At the PBEsol level, monoclinic Cu₅Fe₃ in No. 10 (under 8 GPa pressure) (remark: doubtful) shows a volume of 10.9 Å³ per atom.
In experiments on Pt3V (Pm-3m), the volume is 14.49 Å³/atom (diffraction). At the LDA level, Cu3Au-type Pt₃V shows a volume of 14.3 Å³ per atom.